C10H7F2MnO2 (P-1): theory against experiment

Volume: lab: 10.77 Å³/atom (113 K, diffraction) | calculated: r²SCAN+rVV10 10.2 Å³/atom